Simulation summary

MACE-MPA-0+D3(BJ) (machine-learned potential) gives SnNBr (R-3m) an atomic volume of 19 A^3/atom.
When unstrained Cu2GeHgS4 (I-42m) is measured, the volume is 19.84 Å³/atom (diffraction). GGA-PBEsol predicts that stannite Cu2GeHgS4 (I-42m) ([100] axis strained uniaxially by +2%) has an atomic volume of 20 A^3/atom.
AM05 predicts that tetragonal ordered NiVSi1.5Ge0.5 (P4mm) has an atomic volume of 12 A^3/atom.
Measurements on KO (Cmce) find a volume of 19.10 Å³/atom (diffraction). LDA gives orthorhombic potassium oxide (KO) (Cmce) an atomic volume of 17 A^3/atom.
PET-OMAD-S (machine-learned potential) predicts that rhombohedral ordered In0.2Ga0.8P0.2As0.8 (R3m) (pressure: 2 GPa) has an atomic volume of 23 A^3/atom.
When unstrained LuO4V (I41/amd) is measured, the volume is 12.80 Å³/atom (298 K, diffraction). GGA-PBEsol predicts that scheelite LuO4V ((110)-plane biaxial strain: -2.4%) has an atomic volume of 11 A^3/atom.
r²SCAN predicts that rhombohedral ordered In0.25Ga0.75Ni (R-3m) has an atomic volume of 13 A^3/atom.
GGA-PBEsol predicts that RuCu4Ni (Amm2) has an atomic volume of 12 A^3/atom.
In experiments on SrO (Fm-3m) at ambient pressure, the volume is 14.99 Å³/atom (diffraction). GGA-PBEsol gives cubic strontium oxide (SrO) (Pm-3m) (pressure: 10 GPa) an atomic volume of 13 A^3/atom.
optB88-vdW predicts that monoclinic Ag3OPS3 (Cm) has an atomic volume of 20 A^3/atom.
As measured, C30H18 (C2/c) at ambient pressure has a volume of 10.65 Å³/atom (296 K, diffraction). rVV10 predicts that C30H18 (C2/c) (at 2 GPa) has an atomic volume of 9 A^3/atom.
r²SCAN predicts that monoclinic Y4CoNi3Sn2 intermetallic (Cm) ((010)-plane biaxial strain: -1%) has an atomic volume of 20 A^3/atom.
r²SCAN predicts that rhombohedral indium gallium aluminum nitride (In5GaAlN7) (R3m) has an atomic volume of 12 A^3/atom.
GGA-PBEsol gives tetragonal BePb2STe2 (I4/mmm) an atomic volume of 29 A^3/atom.
r²SCAN+rVV10 gives trigonal GeSc4Se7 (P-3m1) an atomic volume of 24 A^3/atom.
rVV10 predicts that monoclinic C3H5AuClN (P21/m) (pressure: 2 GPa) has an atomic volume of 11 A^3/atom.